Simulation summary

We ran DFT (r2SCAN) on orthorhombic MgNiSnO4 in Imma, no. 74 and found that its cell volume per atom is 11.4 A^3/atom.
When tetragonal Pd2Au3In3 in P4/mmm, no. 123 is calculated with r2SCAN+rVV10, the cell volume per atom is 17.7 A^3/atom.
When tetragonal SrNb4O6 in P4/mmm, no. 123 is calculated with DFT (r2SCAN), the cell volume per atom is 12.8 A^3/atom.
When MgCd4Te5 in I-4 is calculated with DFT (r2SCAN), the cell volume per atom is 34.9 A^3/atom.
We ran r2SCAN+rVV10 on hexagonal SnTaSe2 in P-6m2, no. 187 and found that its cell volume per atom is 23.3 A^3/atom.
When triclinic Bi4O7 in P-1, no. 2 is calculated with DFT (r2SCAN), the cell volume per atom is 15.6 A^3/atom. In experiments on Bi4O7 (P-1), the volume is 15.47 Å³/atom (diffraction).
When orthorhombic TbY2Pd in Pnma, no. 62 is calculated with DFT (r2SCAN), the cell volume per atom is 28.2 A^3/atom.
When zinc silicate-II is calculated with r2SCANh, the cell volume per atom is 11.2 A^3/atom. Experimentally, Zn2SiO4 (R-3) has a volume of 12.42 Å³/atom (diffraction).
We ran DFT (r2SCAN) on tetragonal ZrCu4Si2 in P42/mnm, no. 136 and found that its cell volume per atom is 13.4 A^3/atom.
When tetragonal MnCuZn6 in P4/mmm, no. 123 is calculated with DFT (r2SCAN), the cell volume per atom is 13.5 A^3/atom.
We ran r2SCAN+rVV10 on antiperovskite Sr3SnO in Pm-3m, no. 221 and found that its cell volume per atom is 26.9 A^3/atom.
When tetragonal ZrPd6Bi in P4/mmm, no. 123 is calculated with r2SCAN+rVV10, the cell volume per atom is 16.4 A^3/atom.
When PdSe in P42/mbc is calculated with DFT (r2SCAN), the cell volume per atom is 20.1 A^3/atom. As measured, it has a volume of 19.50 Å³/atom (153 K, diffraction).
We ran DFT (r2SCAN) on tetragonal Ba3Ga2O6 in I4/mmm, no. 139 and found that its cell volume per atom is 15.4 A^3/atom.
We ran r2SCANh on tetragonal ScTi15O32 in P-4m2, no. 115 and found that its cell volume per atom is 11.4 A^3/atom.
When CeRu4Sb12 in Im-3 is calculated with DFT (r2SCAN), the cell volume per atom is 23.9 A^3/atom.
When CuAl5S8 thiospinel is calculated with DFT (r2SCAN), the cell volume per atom is 17.6 A^3/atom.
We ran r2SCAN+rVV10 on tetragonal In2SnSe in I-42d, no. 122 and found that its cell volume per atom is 32.6 A^3/atom.
We ran r2SCAN+rVV10 on Sn16(AsF3)(BF4)7F25 in Cm and found that its cell volume per atom is 15.4 A^3/atom.
When monoclinic AgMg15Hf8O32 in Cm, no. 8 is calculated with DFT (r2SCAN), the cell volume per atom is 12.9 A^3/atom.
When Ba4Dy2Cu6NiO15 in Cmmm is calculated with DFT (r2SCAN), the cell volume per atom is 13.3 A^3/atom.
When hexagonal CaNd5Mg3 in P63/mcm, no. 193 is calculated with DFT (r2SCAN), the cell volume per atom is 32.3 A^3/atom.
When trigonal YAuTe2 in P3m1, no. 156 is calculated with r2SCAN+rVV10, the cell volume per atom is 30.4 A^3/atom.
We ran hybrid DFT (HSE06) on 2H-gallium(III) arsenide and found that its cell volume per atom is 22.9 A^3/atom. Experiment gives GaAs (F-43m) a volume of 22.59 Å³/atom (diffraction).